Computed values

Experiment gives bulk CuInS2 (chalcopyrite, I-42d) a band gap of 1.53 eV (300 K). Calculations on the chalcopyrite copper indium disulfide(110) surface in #122 (7.9-Å-thick slab) with PBE yield a theoretical band gap Eg of 0.7 eV.

With AM05, we obtain for a neutral vacancy on the W sublattice (V_W) (site 1 of 2) in TaW2Mo2N5 in #156 (supercell of 40 atoms) an electronic density of states near the Fermi level (within about 0.4 eV) of 0.399 states/eV per atom.

Calculations on ordered Sn0.5Ge0.5 in #186 with LDA yield an atomic volume of 28 Å³ per atom.

With AM05, we obtain for Zn at the Ga position (Zn_Ga) in alpha-gallium sesquioxide (1 in every 16 substituted) a total magnetic moment per cell of 0.998 μB and a maximum atom-resolved spin moment of 0.102 μB.

With r2SCAN+D3(BJ), we obtain for a two-dimensional crystal of InSbSeTe2 in #160 (2-layer-thick film) a theoretical band gap Eg of 0.5 eV.

Calculations on LiLaCdP2 in #47 with r2SCAN yield a lattice parameter a of 4.037 Å, a b of 4.167 Å and a c lattice constant of 5.934 Å.

With HSE06, we obtain for a (11-20) film of InAlN2 (about 8 Å thick (on the ordered crystal's own axes), with Sc for the outermost In) an IP of 4.9 eV.

Calculations on a two-dimensional crystal of beta-zirconium chloronitride (1-layer) with rev-vdW-DF2 yield a hole effective mass (harmonic mean over directions) of 2.992 m₀.

Calculations on NiCuAl in #107 with PBEsol yield a heat of formation of -0.3 eV atom⁻¹.

Calculations on the (11-20) surface of HgZnSSe in R3m (6.2 Å film) with PBE yield a surface energy σ of 0.3 J m-2.

Experiment gives LiTaO3 (R3c) a volume of 10.56 Å³/atom (diffraction). Calculations on LiNbO3-type lithium metatantalate with PBE yield an atomic volume of 11 Å³ per atom.

Experiment gives SiC (P63mc) a formation enthalpy of -66.6 kJ/mol (4H). Calculations on 4H-carborundum with PBEsol (remark: doubtful: it includes the strain energy of another functional's geometry) yield a heat of formation of -0.3 eV atom⁻¹.

With PBE, we obtain for ordered Mg0.5Zn0.5 in #59 an electronic density of states near the Fermi level (within about 0.2 eV) of 0.308 states/eV per atom and a mean Fermi velocity ⟨vF⟩ of 10.08 10⁵ m/s.

With PBEsol, we obtain for the Pb3SeTe2(10-10) surface in #164 (7.8-Å-thick slab) a theoretical band gap Eg of 0.5 eV.

Measurements on Ge (P63/mmc) find a = 3.986, c = 6.577 Å (nanostructure, synchrotron X-ray diffraction). Measurements on Ge (cubic, Fd-3m) find a density of 5.33 g/cm³ (298 K). With r2SCAN, we obtain for lonsdaleite germanium a lattice parameter a of 3.996 Å, a c lattice constant of 6.600 Å, a ρ of 5.284 g/cm^3, an avg. NN distance rNN of 2.452 Å and a smallest separation between two non-hydrogen atoms of 2.452 Å.

With HSE06@PBE, we obtain for the (11-20) surface of CdGeO3 in R-3c (7.9 Å film) an electron affinity (EA) of 5.3 eV.